DFT results

compound & space group & case & method & volume [Å³/atom] & measured \\
\hline
rock salt titanium nitride & - & +1.5% equibiaxial strain in (001) & LDA & 9 & unstrained TiN (Fm-3m): volume = 9.49 Å³/atom (diffraction) \\
CrSe$_{2}$O$_{6}$ & P2$_{1}$/c & - & PET-OMat-S (machine-learned potential) & 15 & - \\